[PBEsol] Hg6SSeTe4 [P3m1]: incompressibility = 44 GPa
[PBEsol] Hf2Zr3Zn [P4/mmm]: incompressibility = 103 GPa
[PBEsol] Cd3HgSb4AsP3 [Cm]: incompressibility = 45 GPa
[PBEsol] B4P2AsSb [P-4m2]: incompressibility = 143 GPa
[EAM (force field)] TaAu2Al [P6_3/mmc] (remark: doubtful: it relaxed to a cell whose proportions differ from the given one's by over 8%): incompressibility = 107 GPa
[PBEsol] InAlS2 [C2/c]: incompressibility = 24 GPa
[WC] CsBeAs [P6_3/mmc]: incompressibility = 39 GPa
[r2SCAN] BaTeWO6 [P3]: incompressibility = 48 GPa
[MACE-MPA-0 (machine-learned potential)] ScNbP2 [R-3m]: incompressibility = 117 GPa
[HSE06] Zr2N2Te [P6_3/mmc]: incompressibility = 146 GPa
[MACE-MPA-0 (machine-learned potential)] TaTi2Co9 [P-3m1]: incompressibility = 203 GPa
[PET-OMAD-S (machine-learned potential)] Cd3Hg3Se2TeS3 [Cm]: incompressibility = 52 GPa
[MACE-MPA-0+D3(BJ) (machine-learned potential)] BiSbO4 [Cmc21]: incompressibility = 117 GPa
[GFN1-xTB (tight binding)] Pb4ZnTeSe4 [I4/m]: incompressibility = 69 GPa
[PET-OMat-S (machine-learned potential)] TaRhCu4 [F-43m]: incompressibility = 184 GPa
[SG4] MoRu3Al2 [P4/mmm]: incompressibility = 245 GPa
[PBEsol] TaTiVSi6 [Fmm2]: incompressibility = 173 GPa
[LDA] HfGeO4 [I41/amd]: incompressibility = 235 GPa; vs measured: HfGeO4 (I41/a): bulk modulus = 242 GPa (high-pressure angle-dispersive powder X-ray diffraction)
[PET-OMat-S (machine-learned potential)] AgPt5 [C2/m]: incompressibility = 209 GPa
[PET-MAD-S 1.6 (machine-learned potential)] SrMgAl3 [I-4m2]: incompressibility = 46 GPa
[PBEsol] YScCuAg [P4mm]: incompressibility = 85 GPa
[MACE-MPA-0 (machine-learned potential)] Ba3CaFe2O9 [P-3m1] (remark: not the ground state): incompressibility = 89 GPa
[vdW-DF3-opt2] LaMg6In2 [P4/mmm]: incompressibility = 43 GPa
[PET-OMat-S (machine-learned potential)] LuZrTi4Co6 [I4/mmm]: incompressibility = 144 GPa